Calculated properties

r²SCANh gives Lu14YAgBi16O48 (P1) a calculated band-gap energy (incl. SOC) of 1.80 eV, a mass density of 9.05 g/cc and a ΔE vs. competing phases of 59 meV atom⁻¹.
r²SCAN predicts that K3MoO5 (R-3m) has a formation energy from the elements of -2.00 eV atom⁻¹.
r²SCAN predicts that ordered Ni4In1.5Ga0.5N (001) (P2_1/m) (remark: on (001), nearest to Ni) has an activation barrier Ea for dissociative adsorption of CO2(g) calculated with the r2SCAN functional of 0.42 eV.
GGA-PBEsol gives Pd2RhSbTe2 (001) (Pnma) a surface energy σ of 0.57 J/m^2.
As measured, CuAlS2 (I-42d) has a band gap of 3.49 eV (300 K, optical). HSE gives chalcopyrite copper aluminum disulfide (I-42d) a calculated VBM–CBM gap of 3.14 eV.
r²SCAN predicts that Sc3IrIn5 (P-62m) has an atomic volume of 22.0 Å^3/atom.
r²SCAN predicts that Ba2Ru3Ga8 (Cmmm) has a calculated VBM–CBM gap of 0.00 eV.
r²SCAN predicts that Fe3CoAl4 (111) (P4/mmm) has a surface energy σ of 2.33 J/m^2.
r²SCAN predicts that Li24CuZn7P4 (P3m1) has an atomic volume of 13.9 Å^3/atom.
a learned potential, on a structure that the potential relaxed and DFT didn't gives Y5Si4 (P6/mmm) a volume after relaxation with a machine-learning interatomic potential instead of DFT of 22.54 Å^3/atom, an E_f (MLIP energy and geometry, not DFT-relaxed) of -0.770 eV atom⁻¹ and a MLP-predicted formation energy with respect to competing phases for a structure relaxed by the MLP only, without DFT of 78 meV atom⁻¹.
r²SCAN gives Ti3Te2O12 (P-31c) a compression modulus of 114 GPa.
r²SCAN+U+rVV10 predicts that alpha-VTeO4 (remark: the magnetic order is undecided) has a net spin moment of 0.17 μ_B/atom.
HSE gives K2AgTaTe2Se2 (Fdd2) a calculated VBM–CBM gap of 2.26 eV.
r²SCAN+rVV10 predicts that Bi2MgTe4 (C2/m) has an atomic volume of 33.0 Å^3/atom.
r²SCAN gives WAl12 (110) (Im-3) (slab: large) a ΔE_F* (r2SCAN) of -2.02 eV.
r²SCAN predicts that LaFe3Si2 (P6/mmm) has a highest magnetic moment on any atom of 2.43 μ_B, a saturation magnetization of 0.00 T, a magnitude of the spin polarization at the Fermi level of 0.00 % and an energy change from FM to the most stable non-FM ordering of -95 meV per magnetic atom.